Computed values

| Crystal | Symmetry | Case | measured | Functional | Calculated minimum vertical band gap [eV] |
|---|---|---|---|---|---|
| Mg2SnSiN4 | I-4 | ε_biax = +3% in the (001) plane, all other strains zero | - | vdW-DF-C09 | 2.251 |
| Pb4HfO6 | R-3c | - | - | PBE | 1.739 |
| K5PS4Cl2 | Amm2 | in the unit cell of Ag5PS4Cl2 | - | r2SCAN | 2.898 |
| CsTaS3 | P63mc | -2% (0001) biaxial strain | - | rev-vdW-DF2 | 0.431 |
| CaSc2TiO6 | Imm2 | - | - | PBE | 2.924 |
| Cs2LiLaF6 | Fm-3m | - | - | PBE0@PBE | 10.28 |
| GaAlO3 | R-3c | - | GaAlO3 (alloy, R-3c): band gap 6.45 eV (film, XPS energy-loss onset) | HSE06 | 4.831 |
| MgCo2O4 | Pmmn | -3.6% (100) biaxial strain | - | rev-vdW-DF2 | 0.664 |
| SrMg2N2 | P-3m1 | - | - | GW (G₀W₀@PBE) | 2.580 |
| Cd2SeTe | R3m | +1% biaxial strain in the (0001) plane | - | HSE06@PBE | 0.800 |
| InGaScAlO6 | R3 | - | - | WC | 2.892 |
| perovskite KMgF3 | - | +1% (001) biaxial strain | - | HSE06@PBE | 9.702 |
| Li2TaSbO6 | R-3 | - | - | PBE | 3.321 |
| WO3 | P4/nmm | - | WO3 (P21/c): smallest direct gap 3.5 eV (direct optical gap, photoelectrochemical) | HSE06@PBE | 2.235 |
| cubic CsPbF3 | Pm-3m | -1.5% biaxial strain in the (001) plane | - | HSE06@PBE | 3.431 |
| NaNbO3 | R3m | - | NaNbO3 (Pbcm): smallest direct gap 4.45 eV (295 K, spectroscopic ellipsometry) | HSE06 | 4.735 |